Simulation summary

We ran rev-vdW-DF2 on rhombohedral Hf₄ZrN₅ (space group R3̄m) (at 9 GPa) and found that its volume is 11.2 Å³/atom.

When stage-1 RbC₈ (at 4 GPa) is calculated with DFT-r2SCAN, the volume is 12.5 Å³/atom.

When CdCuS2 (space group P3m1) is calculated with DFT-PBEsol, the volume is 20.4 Å³/atom.

We ran SevenNet-0 (machine-learned potential) on tetragonal SnSiO₄ (space group I4₁md) and found that its volume is 10.3 Å³/atom.

When tetragonal WV₂MoO₁₀ (space group P4̄) is calculated with PET-OMat-S+D3(BJ) (machine-learned potential), the volume is 13.6 Å³/atom.

When monoclinic V₂WTiO₈ (space group Pm) is calculated with revTPSS, the volume is 10.6 Å³/atom.

When wurtzite CdS (space group P6₃mc) is calculated with DFT-PBEsol, the volume is 24.7 Å³/atom. In experiments on it, the volume is 25.12 Å³/atom (diffraction).

We ran DFT-PBE on wurtzite CuCl (space group P63mc) and found that its volume is 20.4 Å³/atom. Experiment gives it a volume of 21.25 Å³/atom (diffraction).

We ran MACE-MPA-0 (machine-learned potential) on monoclinic Ge₂Sb₂Te₅ (space group Cm) (+1% uniaxial strain along [001]) and found that its volume is 32.7 Å³/atom.

When orthorhombic ZrSnSe₄ (space group Imma) (-1% biaxial strain in the (100) plane) is calculated with MACE-MPA-0 (machine-learned potential), the volume is 27.8 Å³/atom.

We ran DFT-PBEsol on rhombohedral NaHP₂O₆ (space group R32) and found that its volume is 7.3 Å³/atom.

When monoclinic AlPO₄ (space group P2₁) (+3% biaxial strain in the (010) plane) is calculated with DFT-PBE, the volume is 17.2 Å³/atom. As measured, unstrained AlPO4 (P3121) has a volume of 12.86 Å³/atom (diffraction).

When hexagonal PbZnSe₂ (space group P6̄m2) (at 2 GPa) is calculated with DFT (LDA), the volume is 27.2 Å³/atom.

We ran PBE+U on triclinic CaMnP₂O₇ (space group P1̄) and found that its volume is 12.4 Å³/atom. As measured, it has a volume of 11.81 Å³/atom (diffraction).

We ran DFT (LDA) on monoclinic HfO2 (space group P21/c) and found that its volume is 11.0 Å³/atom. In the lab, it shows a volume of 11.53 Å³/atom (diffraction).

When Cd3Zn3S5Se (space group Cm) (-0.5% biaxial strain in the (001) plane) is calculated with Stillinger-Weber (force field), the volume is 22.6 Å³/atom.